Simulation summary

Calculations on ordered Hf<sub>0.5</sub>Zr<sub>0.5</sub>Cl<sub>3</sub> (P-31m) with r2SCAN+D4 yield a cell volume per atom of 26.9 Å³/atom.

Experimentally, CuSCN (Pbca) has a volume of 16.53 Å³/atom (diffraction). With r2SCAN, we obtain for beta-cuprous thiocyanate (P6<sub>3</sub>mc) a cell volume per atom of 17.0 Å³/atom.

With r2SCAN, we obtain for Al(H<sub>2</sub>PO<sub>2</sub>)<sub>3</sub> (R-3) a cell volume per atom of 10.8 Å³/atom.

With r2SCAN+rVV10, we obtain for Pb<sub>2</sub>SeI<sub>2</sub> (R-3m) a cell volume per atom of 36.5 Å³/atom.